Crystal & Space group & Case & lab value & Theory & Volume [Å3/atom] \\
\hline
Be2SiO4 & R-3 & - & volume = 8.82 Å³/atom (diffraction) & HSE06 & 9 \\
Pt45 Sc13 Y6 & R3m & - & - & r2SCAN & 17 \\
ScCu14Al & P4/mmm & - & - & r2SCAN & 12 \\
Cd1 P2 Se3 & P3 & - & - & r2SCANh & 30 \\
CsGdIn7Ga3Te12 & I222 & - & - & r2SCAN+rVV10 & 33 \\
F1 O5 Ra2 Sc1 Zr1 & P4mm & - & - & HSE06 & 15 \\
Ti12Tl5C8 & R3m & - & - & r2SCAN & 14 \\
F6 H4 O20 Th5 Y10 & C2/m & - & - & HSE06 & 14 \\
Cr1 O4 Rb1 Ti1 & P2_1/m & - & - & r2SCAN & 14 \\
PaCo4In & F-43m & - & - & r2SCAN & 15 \\
Cd1 Cu2 Si1 Te4 & I-4 & - & - & HSE06 & 28 \\
K1 Pt2 & P6/mmm & - & - & r2SCAN+rVV10 & 26 \\
Ba1 S2 Sn1 & P2_1/c & - & volume = 28.57 Å³/atom (diffraction) & HSE06+D3 & 27 \\
Cs3Sc2AlF12 & P-1 & - & - & r2SCAN & 17 \\
Co1 Ge1 O5 Rh1 & P2_1/c & NSP calculation & - & r2SCAN & 9 \\
Dy5Os2O12 & C2/m & - & - & r2SCAN & 13 \\
WNiP2 & P63/mmc & - & - & r2SCAN & 13 \\
Ge1 N3 Sc3 & Cm & NSP calculation & - & r2SCAN & 13 \\
Ni8 O7 & P-3m1 & - & - & r2SCAN & 9 \\
Ge3 Mo2 Si3 Tc1 & P2_12_12_1 & - & - & r2SCAN & 15 \\
Be1 Ge2 N4 Zn1 & I-4 & - & - & r2SCAN & 10 \\
yttrium nickelate & R-3 & - & - & r2SCAN+U & 11 \\
H2 Hf3 Te2 & I4_1/acd & - & - & r2SCAN & 19 \\
B1 Cu1 Mg14 S16 & Cm & - & - & r2SCANh & 21 \\